DFT results

Bi₆MnSe₁₀ (bismuth manganese selenide) in R3̄m, rhombohedral by r2SCAN+rVV10 -> calculated slope of the minimum direct gap vs. ln(V/V0) 3.85 eV, normalized volume derivative of the magnetic moment, (V/M)(dM/dV) 0.00, bulk modulus 32.8 GPa
ScInS₂ (scandium indium sulfide) in R3m, rhombohedral by DFT-r2SCAN -> calculated slope of the minimum direct gap vs. ln(V/V0) 3.42 eV, bulk modulus 44.4 GPa
LiMoS2 in P-1 by DFT-r2SCAN -> calculated slope of the minimum direct gap vs. ln(V/V0) -1.13 eV, bulk modulus 83.1 GPa
Fe₂CsP₅O₁₆ in Pc, monoclinic by r2SCAN+U -> calculated slope of the minimum direct gap vs. ln(V/V0) -2.63 eV, normalized volume derivative of the magnetic moment, (V/M)(dM/dV) 0.00, bulk modulus 49.7 GPa
CaMg₂ZnF₈ (calcium magnesium zinc fluoride) in Cmmm, orthorhombic by DFT-r2SCAN -> calculated slope of the minimum direct gap vs. ln(V/V0) -3.34 eV, bulk modulus 96.8 GPa
Ta₉NbO₂₅ (tantalum niobium oxide) in I4̄, tetragonal by DFT-r2SCAN -> calculated slope of the minimum direct gap vs. ln(V/V0) -2.71 eV, bulk modulus 182 GPa
Ge₄Te₃Se in R3m, rhombohedral by r2SCAN+rVV10 -> calculated slope of the minimum direct gap vs. ln(V/V0) 3.28 eV, bulk modulus 34.7 GPa
CdI2-type SnSe₂ by r2SCAN+rVV10 -> calculated slope of the minimum direct gap vs. ln(V/V0) -0.54 eV, bulk modulus 25.0 GPa
CoCO₃ in R3̄c, rhombohedral by r2SCAN+U -> calculated slope of the minimum direct gap vs. ln(V/V0) 0.51 eV, normalized volume derivative of the magnetic moment, (V/M)(dM/dV) 0.07, bulk modulus 128 GPa [measured: bulk modulus = 125 GPa (calcite structure, powder, 300 K, high-pressure energy-dispersive XRD)]